BeZn2SSe2 (#156)
functional: PBEsol+D3(BJ)
calculated direct band gap: 1.830 eV

HfTaNbC3 (#44), (010) slab, 9.0 Å slab
functional: r²SCAN
electronic DOS in a window of about ±0.2 eV centered on the Fermi energy: 0.218 states/eV per atom

Y2TaNbO8 (#21)
functional: HSE06@PBE
calculated bandgap energy: 4.01 eV

B20 nickel monosilicide
functional: PBEsol
remark: doubtful: it includes the strain energy of another functional's geometry
formation energy per atom: -0.48 eV/atom
expt.: NiSi (Pnma): formation enthalpy -86.3 kJ/mol

Hf2TiS3Se3 (#156), Cl substitutional on S (site 3 of 3), on 1 of 12 sublattice sites
functional: PBE+D3(BJ)
remark: doubtful: the moment doesn't fit the electron count, so bands are partly filled on this k-mesh
total spin moment per cell: 0.838 μB
highest spin moment of any atom: 0.201 μB

Pt2SSe3 (#6)
functional: PBE+D3(BJ)
lattice parameter along the a axis: 4.800 Å
b: 3.721 Å
lattice parameter c: 6.446 Å
β (conventional cell): 90.14 °

SnGeTe2 (#8), (010) slab, 4.3 Å slab
functional: PBE
surface formation energy: 0.16 J m-2

WMoTe4 (C2/m)
functional: optB88-vdW
formation energy per atom: -0.09 eV/atom